Simulation summary

Mo₂FeGaN [P4/mmm] by r2SCAN → cell volume per atom 13 Å^3/atom
TiTaCu₅Pt [Pmm2] by EAM (force field) → cell volume per atom 13 Å^3/atom
lanthanum monogermanide [F4̄3m] by r2SCAN → cell volume per atom 39 Å^3/atom; vs expt.: LaGe (Cmcm): volume 26.46 Å³/atom (diffraction)
Si₂S₃ [R3̄] by r2SCAN+rVV10 → cell volume per atom 20 Å^3/atom
InAl₄NAs₄ [Imm2] by GFN1-xTB (tight binding) → cell volume per atom 20 Å^3/atom
carbon oxysulfide [R3m] by PET-MAD-S 1.6+D3(BJ) (machine-learned potential) → cell volume per atom 21 Å^3/atom
CaZnBiSb [I4/mmm] by PBEsol → cell volume per atom 26 Å^3/atom
Hf3GeO [Cmcm] by PBEsol → cell volume per atom 16 Å^3/atom
VCo [Pm3̄m], under uniaxial strain of +3% in the [111] direction by PET-OMat-S (machine-learned potential) → cell volume per atom 12 Å^3/atom
Ti₃NiS₆ [R3̄] by PBEsol → cell volume per atom 16 Å^3/atom; vs expt.: volume 16.95 Å³/atom (diffraction)
Ir₃Pt₂Al₅ [P4/mmm], +2% equibiaxial strain in (001) by PBEsol → cell volume per atom 14 Å^3/atom
BaCaMn₄P₄ [Pm] by PET-OMat-S (machine-learned potential) → cell volume per atom 18 Å^3/atom